First-principles data

[HSE06] tetragonal AgNaF4 (No. 140): computed direct gap Eg^dir = 3.79 eV, mass density = 4.14 g cm⁻³, E_compound − E_competing phases = -105 meV per atom [experiment: density 4.23 g/cm³ (KBrF4 type, powder, X-ray density)]
[HSE06] rhombohedral ZrLi2TeO6 (No. 146): computed direct gap Eg^dir = 5.34 eV, mass density = 5.13 g cm⁻³, E_compound − E_competing phases = 1 meV per atom
[HSE06] CaZnOSe (P63mc): computed direct gap Eg^dir = 3.24 eV
[HSE06] triclinic UBaO2Br6 (No. 2): computed direct gap Eg^dir = 2.81 eV
[r2SCAN+rVV10] monoclinic Cu2ZnSiSe4 (copper zinc silicon selenide) (No. 7): computed direct gap Eg^dir = 1.25 eV [experiment: band gap 2.22 eV (wurtz-kesterite, direct)]
[r2SCAN+rVV10] demicheleite-(I) (BiSI) (Pnma): computed direct gap Eg^dir = 1.40 eV [experiment: smallest direct gap 1.63 eV (room-temperature photoluminescence peak)]
[HSE06] rhombohedral BeTiO3 (beryllium titanate) (No. 167): computed direct gap Eg^dir = 4.14 eV
[HSE06] monoclinic AuCuNa4As2 (No. 12): computed direct gap Eg^dir = 1.10 eV
[HSE06] monoclinic Li5SbO5 (No. 12): computed direct gap Eg^dir = 5.49 eV
[HSE06] RhAsO (P213): computed direct gap Eg^dir = 2.67 eV
[r2SCAN] trigonal Y2CaH4O2 (No. 164): computed direct gap Eg^dir = 3.83 eV
[HSE06] monoclinic InTlCs2Cl6 (No. 14): computed direct gap Eg^dir = 4.09 eV
[HSE06] monoclinic CsHfO5H5 (No. 8): computed direct gap Eg^dir = 6.44 eV, bandgap calculated with spin–orbit coupling (SOC) = 6.41 eV
[HSE06] rhombohedral Ti2LaLiO6 (No. 146): computed direct gap Eg^dir = 4.36 eV
[HSE06] orthorhombic SnI2 (tin(II) iodide) (No. 62): computed direct gap Eg^dir = 2.83 eV [experiment: SnI2 (layered 2H-PbI2 type (1T) monolayer, P-3m1): band gap 2.9 eV (monolayer, film, scanning tunnelling spectroscopy)]
[HSE06] rhombohedral Zn2InBO3Br2 (No. 146): computed direct gap Eg^dir = 4.37 eV
[r2SCAN+rVV10] orthorhombic LiKAs2 (No. 20): computed direct gap Eg^dir = 0.77 eV
[HSE06+D3] tetragonal CdMgS2 (No. 122): computed direct gap Eg^dir = 3.37 eV, mass density = 3.61 g cm⁻³
[HSE06] ScSeBr (Pmmn): computed direct gap Eg^dir = 2.44 eV
[HSE06] orthorhombic CaSr2F6 (No. 71): computed direct gap Eg^dir = 9.16 eV
[HSE06] CsCu2SCl (R-3m): computed direct gap Eg^dir = 3.13 eV, mass density = 2.98 g cm⁻³, E_compound − E_competing phases = 42 meV per atom
[HSE06] half-Heusler SnPtZr: computed direct gap Eg^dir = 2.15 eV
[PBEsol] Cs2ZrF6 (Fm-3m): computed direct gap Eg^dir = 7.25 eV
[HSE06] tetragonal BaSe3 (barium triselenide) (No. 113): computed direct gap Eg^dir = 1.99 eV [experiment: smallest direct gap 1.7 eV (powder, optical absorption edge)]
[HSE06] tetragonal ThNCl (thorium nitride chloride) (No. 129): computed direct gap Eg^dir = 3.99 eV
[HSE06] g-carbon nitride (No. 187): computed direct gap Eg^dir = 2.97 eV
[HSE06] cubic In2SiF6 (No. 225): computed direct gap Eg^dir = 4.89 eV, mass density = 3.85 g cm⁻³, E_compound − E_competing phases = 7 meV per atom
[r2SCAN] trigonal TiGa2ZnN4 (No. 156): computed direct gap Eg^dir = 1.53 eV
[HSE06] tetragonal germanium disulfide (No. 122): computed direct gap Eg^dir = 3.83 eV
[HSE06] cubic KNaSiF6 (potassium sodium hexafluorosilicate) (No. 216): computed direct gap Eg^dir = 9.72 eV
[r2SCAN+rVV10] Ba3(BO3)2 (R-3c): computed direct gap Eg^dir = 5.01 eV
[HSE06] ZnSb2O4 (I222): computed direct gap Eg^dir = 3.47 eV